DFT results

crystal & space group & case & functional & result & lab value \\
\hline
magnesium tellurite molybdate & P21212 & - & PBE & calculated band gap 3.15 eV & - \\
ferric fluoride & Pnma & element: Fe & PBEsol+U+V (U and V by linear response) & largest moment of an atom by PBEsol+U+V 3.98 μB & - \\
cobalt(I) chloride & Fm-3m & start: r²SCAN & spin-polarised G₀W₀@r2SCAN & margin from the conduction edge up to the lowest empty d level by G0W0 from r2SCAN 1.27 eV & - \\
HgY2Te4 & Pm & - & r2SCAN & formation energy -1.19 eV/atom & - \\
Ga3Zn5Pt4 & P-43m & - & r2SCAN & shear modulus 10.4 GPa; Young's modulus 30.3 GPa & - \\
LiBO2 & Cmc21 & - & DD-r2SCANH & calculated band gap 9.48 eV & LiBO2 (P21/c): optical gap = 7.56 eV (vacuum-UV transmission cutoff) \\
MoVCl6 & Fdd2 & - & r2SCAN+U+rVV10 & net magnetic moment 0.62 μB/atom & - \\
rock-salt tungsten mononitride & - & - & r2SCAN & formation energy 0.30 eV/atom & WN (δ, WC-type, P-6m2): formation enthalpy = -0.127 eV/atom (298 K) \\
Rh7Sc4P6 & Im-3m & - & PBE & formation energy -1.11 eV/atom & - \\
Hg2AgXe2I5 & P1 & - & r2SCAN+D4 & volume 45.3 Å³/atom & - \\
MnTeO3 & Cc & - & r2SCAN+U & largest altermagnetic splitting 0.63 eV; mean altermagnetic splitting 0.111 eV; lead of the best altermagnetic order over the best other 3.2 meV per magnetic atom & - \\
C3O3N3Cl3 & R-3c & - & r2SCAN+D4 & calculated band gap 3.71 eV & - \\
CrRuO4 & I41md & - & r2SCAN+U & density 5.88 g/cm³ & - \\
Na3Co3Te2O12 & P-1 & - & r2SCAN+rVV10 & volume 10.4 Å³/atom & - \\
thallium calcium chloride & Pm-3m & - & HSE06 & calculated band gap 5.18 eV & - \\
CdAu & P-3 & - & r2SCAN & net magnetic moment 0.00 μB/atom & - \\